DFT results

rock-salt strontium selenide (Fm-3m, No. 225) was studied in PBEsol, where its atomic volume equals 29.7 Å³/atom. In experiments on it, the volume is 30.23 Å³/atom (diffraction).
Within PBEsol, thallium(I) chloride (Fm-3m, No. 225) is found to have an atomic volume of 31.5 Å³/atom. Experimentally, TlCl (Pm-3m) has a volume of 29.68 Å³/atom (diffraction).
CaCuSe2 (P4/mmm, No. 123) was studied in LDA, where its atomic volume equals 21.6 Å³/atom.
Cu2Al3 (P-3m1, No. 164) ((0001) plane strained biaxially by -2%) was studied in PET-MAD-S 1.6 (machine-learned potential), where its atomic volume equals 14.2 Å³/atom.
Cr (Im-3m) (at 6 GPa) was studied in MEAM (force field), where its atomic volume equals 11.6 Å³/atom. In experiments on Cr (Im-3m) at ambient pressure, the volume is 11.99 Å³/atom (diffraction).
Within LDA, ordered Mg0.5Zn0.5O (P4/mmm, No. 123) ((110) plane strained biaxially by +0.8%) is found to have an atomic volume of 9.5 Å³/atom.
antifluorite sodium selenide was studied in LDA, where its atomic volume equals 24.5 Å³/atom. Experimentally, it has a volume of 26.31 Å³/atom (diffraction).
Within PET-OMAD-S (machine-learned potential), Hf2TiN3 (I4/mmm, No. 139) is found to have an atomic volume of 10.8 Å³/atom.
NbW2 (I4/mmm, No. 139) was studied in PBEsol, where its atomic volume equals 16.2 Å³/atom.
Within GFN1-xTB (tight binding), B2NP (P-4m2, No. 115) (under uniaxial strain of +4.5% in the [001] direction) is found to have an atomic volume of 9.1 Å³/atom.
Within PBE, ordered In0.5Al0.5P (P-4m2, No. 115) is found to have an atomic volume of 23.4 Å³/atom.
AlB2-type titanium diboride was studied in PBE, where its atomic volume equals 8.6 Å³/atom. When TiB2 (P6/mmm) is measured, the volume is 8.59 Å³/atom (diffraction).
Within Stillinger-Weber (force field), ordered Zn0.25Hg0.75S (P-43m, No. 215) is found to have an atomic volume of 23.8 Å³/atom.
Within PBEsol, CsCl-type MgAg ((110) plane strained biaxially by +1.6%) is found to have an atomic volume of 18.1 Å³/atom. As measured, unstrained MgAg (Pm-3m) has a volume of 16.85 Å³/atom (diffraction).
Within r2SCAN, rubidium (Im-3m, No. 229) (at 8 gigapascals) is found to have an atomic volume of 43.0 Å³/atom. As measured, Rb (Im-3m) at ambient pressure has a volume of 88.70 Å³/atom (90 K, diffraction).
Within LDA, layered LiRhO2 (R-3m, No. 166) is found to have an atomic volume of 9.0 Å³/atom.